Experimentally, Fe3O4 (Fd-3m) has a volume of 10.53 Å³/atom (10 K, diffraction). According to SevenNet-0 (machine-learned potential), magnetite (Fe3O4) (Fd-3m) has a V/N of 11.2 A^3/atom.

At the DFT-PBEsol level, PbAlGeH (P3m1, trigonal) (+1.5% uniaxial strain along [0001]) shows a V/N of 18.5 A^3/atom.